First-principles data

HLiO10P3V in C2
functional: PBEsol
average volume per atom: 15 Å^3/atom

HfO4Sn in R-3m
functional: SevenNet-0 (machine-learned potential)
average volume per atom: 11 Å^3/atom

Ba3O9SnTi2 in P4/mmm, under an applied pressure of 4 GPa
functional: PBE
average volume per atom: 13 Å^3/atom

B2 ruthenium monosilicide
functional: r2SCAN
average volume per atom: 12 Å^3/atom

ordered SnS1.5Se0.5 in P3m1, -0.5% (0001) biaxial strain
functional: PBEsol+D3(BJ)
average volume per atom: 22 Å^3/atom

NiSbSe4 in P2/m
functional: PBEsol
average volume per atom: 21 Å^3/atom

Zr4PtZn in C2/m, +1% uniaxial strain along [100]
functional: PBEsol
average volume per atom: 20 Å^3/atom

magnesium oxide in Pm-3n, -1% (001) biaxial strain
functional: PET-OMAD-S (machine-learned potential)
average volume per atom: 14 Å^3/atom
expt.: unstrained MgO (Fm-3m): volume = 9.34 Å³/atom (diffraction)

BiLiO2 in P4mm
functional: r²SCAN+D4
average volume per atom: 14 Å^3/atom
expt.: BiLiO2 (Ibam): volume = 14.51 Å³/atom (diffraction)

CuLiS2 in Pnnm
functional: LDA
average volume per atom: 15 Å^3/atom

yttrium trialuminide in Fm-3m
functional: WC
average volume per atom: 20 Å^3/atom

tetragonal hafnium oxide
functional: LDA
average volume per atom: 11 Å^3/atom
expt.: HfO2 (P21/c): volume = 11.53 Å³/atom (diffraction)

B2 NiAl in Pm-3m, +1.5% biaxial strain in the (001) plane
functional: MACE-MPA-0 (machine-learned potential)
average volume per atom: 12 Å^3/atom
expt.: unstrained NiAl (Pm-3m): volume = 11.96 Å³/atom (diffraction)

Al5CuMoTa in P4/mmm, -3% (001) biaxial strain
functional: r2SCAN
average volume per atom: 14 Å^3/atom

Sn2SiGe3 in P3m1, +1% biaxial strain in the (0001) plane
functional: LDA
average volume per atom: 25 Å^3/atom

ordered MoS0.5SeTe0.5 in P3m1, ordered, space group P3m1, 23% unlike pairs
functional: rev-vdW-DF2
average volume per atom: 21 Å^3/atom

C15 Al2Ca, under an applied pressure of 2 GPa
functional: PBEsol
average volume per atom: 20 Å^3/atom
expt.: Al2Ca (Fd-3m) at ambient pressure: volume = 21.49 Å³/atom (diffraction)

dicalcium silicide in Fm-3m
functional: SevenNet-0+D3(BJ) (machine-learned potential)
average volume per atom: 29 Å^3/atom

NiCu4 in C2/m
functional: PBE
average volume per atom: 12 Å^3/atom

rhombohedral silver bismuth selenide
functional: PET-OMat-S (machine-learned potential)
average volume per atom: 25 Å^3/atom
expt.: volume = 24.77 Å³/atom (diffraction)

ordered Mo0.4W0.6N in P-6m2
functional: rSCAN
average volume per atom: 10 Å^3/atom

AuO2Sb in R-3m, under an applied pressure of 10 GPa
functional: MACE-MPA-0 (machine-learned potential)
average volume per atom: 16 Å^3/atom

B4N3Sb in Cm
functional: r2SCAN
average volume per atom: 11 Å^3/atom

thenardite (sodium sulfate) in Fddd, +1.5% (001) biaxial strain
functional: PET-OMAD-S (machine-learned potential)
average volume per atom: 13 Å^3/atom
expt.: unstrained Na2SO4 (Fddd): volume = 12.67 Å³/atom (diffraction)